{"formula": "Ca3Cu2Zn2Sb4", "sg": "P-3m1", "case": "(0001) surface", "xc": "r²SCAN", "E_vac − E_VBM [eV]": 4.06}
{"formula": "(100) FeSeS surface", "sg": "P213, #198", "case": "no spin", "xc": "r²SCAN+rVV10", "E_vac − E_VBM [eV]": 5.20}
{"formula": "(100) CoAsTe surface", "sg": "P213, #198", "case": "no spin", "xc": "r²SCAN+rVV10", "E_vac − E_VBM [eV]": 4.93}
{"formula": "(010) LuBi3O6 surface", "sg": "Pc, #7", "xc": "r²SCAN", "E_vac − E_VBM [eV]": 5.21}
{"formula": "(110) Sn3Ge surface", "sg": "P-4m2, #115", "xc": "r²SCAN", "E_vac − E_VBM [eV]": 4.66}
{"formula": "AcHO", "sg": "F-43m", "case": "(110) surface", "xc": "r²SCAN", "E_vac − E_VBM [eV]": 4.29}
{"formula": "(100) SrAl2Te4 surface", "sg": "I422, #97", "xc": "r²SCAN+rVV10", "E_vac − E_VBM [eV]": 5.83}
{"formula": "(110) W2Si3O12 surface", "sg": "C2/c, #15", "xc": "r²SCAN", "E_vac − E_VBM [eV]": 7.04}
{"formula": "(0001) SnPTe3 surface", "sg": "R-3, #148", "xc": "r²SCAN+rVV10", "E_vac − E_VBM [eV]": 4.92}
{"formula": "(11-2) MgTi(PO4)2 surface", "sg": "C2/m, #12", "xc": "r²SCAN", "E_vac − E_VBM [eV]": 7.52}
{"formula": "(010) K3TeSe2Cl surface", "sg": "Amm2, #38", "xc": "r²SCAN+rVV10", "E_vac − E_VBM [eV]": 3.94}
{"formula": "(11-20) Mg2SeS surface", "sg": "R3m, #160", "xc": "r²SCAN", "E_vac − E_VBM [eV]": 6.43}
{"formula": "NbON", "sg": "Pbca", "case": "(100) surface", "xc": "r²SCAN+rVV10", "E_vac − E_VBM [eV]": 7.03}
{"formula": "berlinite (AlPO4)", "case": "(01-12) surface", "xc": "r²SCAN", "E_vac − E_VBM [eV]": 8.26}
{"formula": "LiCu2VO4", "sg": "Pmn21", "case": "(110) surface", "xc": "r²SCAN", "E_vac − E_VBM [eV]": 4.28}
{"formula": "(100) LaLu(BO3)2 surface", "sg": "P-1, #2", "xc": "r²SCAN", "E_vac − E_VBM [eV]": 6.12}
{"formula": "RbKPdP2", "sg": "Cmcm", "case": "(110) surface", "xc": "r²SCAN+rVV10", "E_vac − E_VBM [eV]": 1.85}
{"formula": "MgZnO2", "sg": "P3m1", "case": "(11-20) surface", "xc": "r²SCAN", "E_vac − E_VBM [eV]": 5.82}
{"formula": "(001) SnGe3O8 surface", "sg": "Immm, #71", "xc": "r²SCAN", "E_vac − E_VBM [eV]": 7.70}
{"formula": "(102) AgZn2GaTe4 surface", "sg": "I-42m, #121", "xc": "r²SCAN", "E_vac − E_VBM [eV]": 5.32}
{"formula": "TlTaO3", "sg": "C2/m", "case": "(001) surface", "xc": "r²SCAN", "E_vac − E_VBM [eV]": 5.66}
{"formula": "(111) Cu2O surface", "sg": "Pn-3m, #224", "xc": "r²SCAN", "E_vac − E_VBM [eV]": 4.96, "experiment": "ionisation energy = 5.62 eV (cuprite, simple cubic, (111) face, 300 K, photoemission with 6 eV laser light)"}
{"formula": "SnGeO4", "sg": "P2/c", "case": "(011) surface", "xc": "r²SCAN", "E_vac − E_VBM [eV]": 8.17}
{"formula": "FeSbO3", "sg": "Cmc21", "case": "(110) surface", "xc": "r²SCAN+U", "E_vac − E_VBM [eV]": 6.05}
{"formula": "(10-2) Gd2W2O9 surface", "sg": "P21/c, #14", "xc": "r²SCAN", "E_vac − E_VBM [eV]": 8.72}
{"formula": "(011) Fr2Si4O9 surface", "sg": "P-1, #2", "xc": "r²SCAN", "E_vac − E_VBM [eV]": 4.43}
{"formula": "(100) Tl2Ta4O11 surface", "sg": "C2/c, #15", "xc": "r²SCAN", "E_vac − E_VBM [eV]": 7.06}
{"formula": "(0001) Ca2GeSe3 surface", "sg": "P-3m1, #164", "xc": "r²SCAN+rVV10", "E_vac − E_VBM [eV]": 5.28}
{"formula": "(112) CdZn2As2 surface", "sg": "I41/acd, #142", "xc": "r²SCAN", "E_vac − E_VBM [eV]": 4.54}
{"formula": "(100) NaIn5Te8 surface", "sg": "I-4m2, #119", "xc": "r²SCAN+rVV10", "E_vac − E_VBM [eV]": 4.42}
{"formula": "(10-14) GaAl(BO3)2 surface", "sg": "R-3, #148", "xc": "r²SCAN", "E_vac − E_VBM [eV]": 7.83}
{"formula": "(110) BiO2 surface", "sg": "C2/c, #15", "xc": "r²SCAN+rVV10", "E_vac − E_VBM [eV]": 5.13}